Computed values

At the r2SCAN meta-GGA level, ZrTiMo2Si4 (Pmm2) shows a cell volume per atom of 16 A^3/atom.

At the DFT (PBE) level, a sheet of Sb2Te3 shows an ionization potential of 4.9 eV.

At the DFT (PBE) level, MnHgSe2 (P3m1) shows a net magnetization of 1.2 μ_B/atom.

According to DFT-LDA, ordered W0.5Mo0.5O2 (Cm) has a cell volume per atom of 11 A^3/atom.

At the rev-vdW-DF2 level, ordered W0.5Mo0.5Te2 (P-6m2) ((0001)-plane biaxial strain: +1.6%, cell clamped out of plane) shows an average distance from each atom to its closest neighbor of 2.752 Å, a minimum first-shell coordination distance d_min of Mo of 2.750 Å and a distance from molybdenum to the furthest atom in its first coordination sphere of 2.750 Å.

According to revPBE, Ni2SnBi (P-6m2) (on the lattice of Cu2SnBi) has a N(E) within ~0.2 eV of E_F of 0.614 states/eV per atom.

At the r2SCAN meta-GGA level, TaInSr2O6 (Fm-3m) shows a cell volume per atom of 14 A^3/atom. When it is measured, the volume is 13.84 Å³/atom (diffraction).

According to DFT (PBEsol), δ-MoN (P6_3mc) has a N(E) within ~0.4 eV of E_F of 0.400 states/eV per atom, an isotropic shear modulus μ (Hill approximation) of 233.7 GPa, an isotropic Young's modulus in the Voigt–Reuss–Hill (VRH) scheme of 578.4 GPa, a C11 of 581.3 GPa, a C12 of 209.2 GPa and a C13 of 242.4 GPa. Experimentally, it has a shear modulus of 190 GPa (ultrasonic sound velocities).

At the EAM (force field) level, AgPd6Fe (P4/mmm) shows a cell volume per atom of 15 A^3/atom.

According to SevenNet-l3i5 (machine-learned potential), ordered Sn0.25Ge0.75 (P3m1) (ε_biax = +0.5% in the (11-20) plane) has an E_strained − E_unstrained of 0.337 meV atom⁻¹ and a ⟨σ_∥⟩ (tension positive) of 0.403 GPa.

According to DFT (PBE), L10 TiGa (P4/mmm) (+2.4% uniaxial strain along [001]) has an average transverse strain of -0.759 %.

At the PBE+U level, MoLi2F6 (P4_2/mnm) shows a net magnetization of 0.2 μ_B/atom.

At the SCAN level, Sc3In2Al3N8 (Cm) (+2.25% biaxial strain in the (010) plane, other dimensions held) shows a theoretical band-gap energy of 2.2 eV.

At the DFT (PBEsol) level, cubic Sr2NiWO6 (Fm-3m) shows a ΔH_f of -2.4 eV atom⁻¹.

At the DFT (PBE) level, ZrWN2 (P-6m2) shows a N(E) within ~0.2 eV of E_F of 0.221 states/eV per atom and a mean magnitude of the group velocity on the Fermi surface of 2.847 10⁵ m/s.

According to PBE+SOC, a two-dimensional crystal of CaHI (fixed CaHBr cell) (remark: doubtful) has a hole eff. mass (directional harmonic avg.) of 0.511 mₑ.